Calculated properties

With HSEsol, we obtain for the (001) facet of MgZnO2 [I4_1/amd] (thickness t = 10.6 Å) a calculated lowest direct band-gap energy E_dir of 4.398 eV. Experiment gives MgZnO2 (alloy, P63mc) a band gap of 4.5 eV (film).
Calculations on Co4N [Pm-3m] with MVS yield an electronic DOS in a window of about ±0.4 eV centered on the Fermi energy of 0.968 states/eV per atom, a spin polarization near the Fermi level of -87.81 % and a maximum local spin moment of 2.010 Bohr magnetons. When Co4N (Pm-3m) is measured, the ordered moment is 1.48 μB (film, for Co, 300 K, XMCD).
With DFT-HSE06, we obtain for the (100) facet of Sc3SiN [P4/mbm] (thickness t = 6.0 Å) an electronic DOS in a window of about ±0.2 eV centered on the Fermi energy of 0.544 states/eV per atom.
Calculations on MnAu2Zn [Fm-3m] with r2SCAN+rVV10 yield a calculated energy band gap of 0.00 eV.
With DFT-PBEsol, we obtain for Pb3CdSeTe3 [Cm] an atomic volume of 30.5 Å^3/atom.
With PET-MAD-S 1.6+D3(BJ) (machine-learned potential), we obtain for CuAlTeS [P-4] a formation energy from the elements of -0.66 eV per atom.
Calculations on neutral antisite ruthenium on the hafnium sublattice (site 2 of 3) in Hf5ZrRu6 [Cmmm] (calculated in a cell of 36 atoms) with DFT-r2SCAN yield an electronic DOS in a window of about ±0.4 eV centered on the Fermi energy of 0.387 states/eV per atom.
With WC, we obtain for strontium replacing sodium (4-fold site) in Na2Ga2O2SSe [Pm] (site fraction 1/8) a calculated maximum bandgap in the neighbourhood of the Fermi energy of 2.222 eV and a calculated HOMO-LUMO gap of 0.000 eV.
With rev-vdW-DF2, we obtain for BaCdPBr [R3m] a unit-cell parameter a of 4.428 Å, a lattice constant c of 21.65 Å, a density ρ of 4.888 g/cm^3, an avg. NN distance r_NN of 2.929 Å and a mean separation ⟨d⟩ between bromine and its 3 closest neighbors of 3.218 Å.
With HISS, we obtain for a neutral Te vacancy (next to 1 V and 2 Zr) in a sheet of Zr2VTe6 (27-atom cell) a maximum local spin moment of 2.022 Bohr magnetons.
With DFT-HSE06, we obtain for Ir7NiSn3Ge [Cm] (remark: doubtful: it includes the strain energy of another functional's geometry) a ΔE_mix vs. C2/m Ir7NiGe4 and C2/m Ir7NiSn4 of 17.91 meV per atom.
With DFT-PBEsol, we obtain for selenium replacing bromine (5-fold site) in Li2MnBr4 [Cmmm] (site fraction 1/16) a calculated maximum bandgap in the neighbourhood of the Fermi energy of 0.666 eV and a calculated HOMO-LUMO gap of 0.495 eV.